First-principles data

When B3LuO6 [C2] is calculated with MACE-MPA-0 (machine-learned potential), the bulk modulus is 88 GPa.
We ran DFT-HSE06 on Cu2PbO2 [C2/c] and found that its theoretical band gap is 1.58 eV. Measurements on it find a band gap of 1.7 eV (powder, optical measurement).
When BaBi2Mg2 [P-3m1] (-1.5% (0001) biaxial strain) is calculated with PET-OMAD-S+D3(BJ) (machine-learned potential), the volume is 31.2 Å³ per atom. In the lab, unstrained BaBi2Mg2 (P-3m1) shows a volume of 33.63 Å³/atom (diffraction).
We ran optB88-vdW on Ca2N (dicalcium nitride) [R-3m] and found that its density of states within about 0.2 eV of the Fermi level is 0.308 states/eV per atom and its mean Fermi velocity is 4.497 10⁵ m/s.
When GaLuSn [Imma] is calculated with DFT-PBE, the lattice constant a is 5.267 Å, the lattice constant b is 6.693 Å, the lattice constant c is 7.934 Å, the density is 8.631 g/cm³, the mean distance to the nearest neighbour is 2.889 Å and the shortest distance from Sn to its first shell of neighbours is 2.910 Å.
When AgH4NaPd [I-4m2] is calculated with PET-OMAD-S (machine-learned potential), the volume is 10.7 Å³ per atom.
We ran DFT (LDA) on Mg2O5Zn3 [I-4m2] (uniaxial strain ∥ [001]: +1.5%, transverse dimensions constant) and found that its mean electron mass is 0.22 electron masses.
We ran DFT-r2SCAN on NbSe8Ta2W [P3m1] (at 6 GPa) (remark: doubtful) and found that its density of states within about 0.4 eV of the Fermi level is 0.498 states/eV per atom.
We ran HSE06@PBE on CdSSeZn [Pmm2] and found that its theoretical band gap is 1.94 eV. Experiment gives Cd0.5Zn0.5S0.5Se0.5 (wurtzite, P63mc) a band gap of 2.43 eV (film, 300 K, optical transmission).
We ran PET-OMAD-S (machine-learned potential) on B2C2Cd3Pb3 [P-6m2] (remark: without LO-TO splitting) and found that its top optical phonon is 491 cm⁻¹.
When AlGaIn2S6 [P-6m2] is calculated with GLLB-SC, the hole mass (harmonic mean over directions) is 1.159 m_e.
We ran LAK on HfO4Sn [P-4m2] and found that its theoretical band gap is 2.89 eV.
When AlGa2N2P [P3m1] (biaxially strained by +1.5% in the (0001) plane, cell otherwise fixed) is calculated with DFT-r2SCAN, the density of states within about 0.4 eV of the Fermi level is 0.047 states/eV per atom, the energy relative to the unstrained cell is 6.266 meV/atom and the mean in-plane stress, positive in tension is 4.697 GPa.
We ran DFT-PBE on H2TaNbO6 [R3] and found that its hole mass (harmonic mean over directions) is 1.019 m_e.
When BInP2 [R3m] (fixed GaBP2 cell) is calculated with DFT-r2SCAN, the theoretical band gap is 0.00 eV.
When FeCo2Ni [C2/m] (+3% uniaxial strain along [010]) is calculated with r2SCAN+rVV10, the net moment is 1.79 μB per atom.
We ran DFT-PBE on GeS4Si [I-4] and found that its lattice constant a is 5.717 Å, its lattice constant c is 8.904 Å, its density is 2.613 g/cm³, its mean distance to the nearest neighbour is 2.170 Å, its shortest distance from Si to its first shell of neighbours is 2.151 Å and its longest distance from Si to its first shell of neighbours is 2.151 Å.
We ran PBE+D3 on In (indium) [P6_3/mmc] (remark: doubtful: it includes the strain energy of another functional's geometry) and found that its energy relative to the I-43m structure is -10.02 meV/atom.
We ran revTPSS on orthorhombic yttrium chromite (-2% (100) biaxial strain) (remark: not the ground state; doubtful: the result may have an error that comes from the set-up or the analysis) and found that its mean electron mass is 1.49 electron masses.
We ran MS2 on zinc-blende CdTe [F-43m] and found that its hole mass (harmonic mean over directions) is 0.190 m_e. Experiment gives it a hole mass of 0.66 m_e (zincblende).
We ran MACE-MPA-0 (machine-learned potential) on In2Ga3P2As3 [Cm] (+1.5% biaxial strain in the (010) plane) and found that its energy relative to the unstrained cell is 4.281 meV/atom and its mean in-plane stress, positive in tension is 1.817 GPa.
When SiSn [P6_3mc] (+1% (0001) biaxial strain) is calculated with CHGNet 0.3.0 (machine-learned potential), the volume is 28.0 Å³ per atom.
We ran DFT-PBEsol on Ba4Bi3NaO [I4/mcm] (ε_[001] = +2%, uniaxial) (remark: doubtful: the gap is so narrow that the bands may be inverted) and found that its mean electron mass is 0.39 electron masses.
We ran DFT-PBEsol on chalcopyrite copper indium telluride and found that its volume is 29.6 Å³ per atom. As measured, it has a volume of 29.33 Å³/atom (diffraction).
When GeSi2 [P-3m1] (ε_[1-100] = +2.4%, uniaxial) is calculated with rSCAN, the mean electron mass is 0.29 electron masses.
We ran MACE-MPA-0 (machine-learned potential) on FeMnNiPt [Pmmm] and found that its bulk modulus is 183 GPa.
When a two-dimensional structure of Se3TeTiW (both in-plane lattice constants changed by -0.75%) is calculated with PET-OMat-S (machine-learned potential), the energy relative to the unstrained cell is 1.185 meV/atom and the mean in-plane stress, positive in tension is -0.730 N/m.
When O4SiSn [Cmmm] (fixed TiSiO4 cell) is calculated with DFT-PBE, the theoretical smallest direct gap is 3.159 eV.
When GeO8SiSn2 [Pmmm] is calculated with DFT-PBE, the lattice constant a is 3.032 Å, the lattice constant b is 6.540 Å, the lattice constant c is 6.559 Å, the density is 5.952 g/cm³ and the mean distance to the nearest neighbour is 1.938 Å.
When AgPt3 [Pm-3m] (fixed Pt3Zn cell) is calculated with PBE+rVV10L (remark: doubtful), the density of states within about 0.2 eV of the Fermi level is 0.883 states/eV per atom.
We ran DFT-PBE on Co3RuSi4 [R3] (biaxially strained by +4.5% in the (10-10) plane, cell otherwise fixed) and found that its density of states within about 0.2 eV of the Fermi level is 0.484 states/eV per atom, its spin polarisation near the Fermi level is -58.94 % and its largest spin moment on one atom is 0.388 μB.
When hcp lithium [P6_3/mmc] is calculated with PW91, the density of states within about 0.2 eV of the Fermi level is 0.491 states/eV per atom and the mean Fermi velocity is 7.879 10⁵ m/s.